First-principles data

[TM] AgPS [Pnma, #62]: theoretical band gap = 0.19 eV
[HSE] Hf4TlGaN2 [P-6m2, #187]: theoretical band gap = 0.00 eV
[HSE] WMoS3Se, isolated sheet, +2% in-plane uniaxial strain perpendicular to the shortest lattice vector, other dimensions fixed: theoretical band gap = 2.00 eV
[r²SCAN] Ag6CdGa [P4/mmm]: theoretical band gap = 0.00 eV
[revM06] InScN2 [P3m1, #156]: theoretical band gap = 3.40 eV
[HISS] TiNi3Si2 [C2/m]: theoretical band gap = 0.00 eV
[HSE] MgCd2Hg2Te5 [Imm2, #44], +3% (001) biaxial strain: theoretical band gap = 0.87 eV
[GGA-PBEsol] Ge4SSe2Te [P2/m, #10], at 6 GPa: theoretical band gap = 0.00 eV
[LDA] SiPH6F [R3m, #160]: theoretical band gap = 4.67 eV
[rSCAN] Nb2TiMo [P4/mmm, #123]: theoretical band gap = 0.00 eV
[HSE] Ta8Co2AlGa [P422, #89], -3% (001) biaxial strain: theoretical band gap = 0.00 eV
[HSE] bulk Janus 2H-MoSSe: theoretical band gap = 0.00 eV [experiment: MoSSe (Janus 1H monolayer, P3m1): optical gap 1.75 eV (monolayer, 77 K, photoluminescence)]
[GLLB-SC] SrTi3O7 [P2_1/m, #11], uniaxial strain ε = -2% along [100]: theoretical band gap = 4.31 eV
[HSE06+D3(BJ)] Sb3S4 [R-3m, #166]: theoretical band gap = 0.00 eV
[GGA-PBEsol] Sr2Pd3Ag4 [Fmmm]: theoretical band gap = 0.00 eV
[LDA] CoPS [Pca21]: theoretical band gap = 1.13 eV [experiment: CoPS (pyrite-type derivative, tetragonal): band gap 0.4 eV (298 K)]
[HSE] ScHfBi [P4/nmm]: theoretical band gap = 0.00 eV
[GGA-PBEsol] TaMnCo6 [P4/mmm, #123], at the lattice parameters of TaMnRh6: theoretical band gap = 0.00 eV
[HSE] CaCu2O3 [Pmmn, #59], -1% (001) biaxial strain: theoretical band gap = 0.00 eV
[LDA] C2CuN2Se2 [C2/m, #12], at 1 GPa: theoretical band gap = 0.00 eV
[HISS] ErZrCo2 [Fm-3m, #225], +3% (110) biaxial strain: theoretical band gap = 0.00 eV
[evGW0@r2SCAN] PbSnCdSe3 [Imm2, #44]: theoretical band gap = 0.38 eV
[HSE12s] NiCo3Ge3Si [R3, #146], -1.6% (10-10) biaxial strain: theoretical band gap = 0.00 eV
[HSE] In3AsS3 [Cm, #8], -1.5% (010) biaxial strain: theoretical band gap = 1.35 eV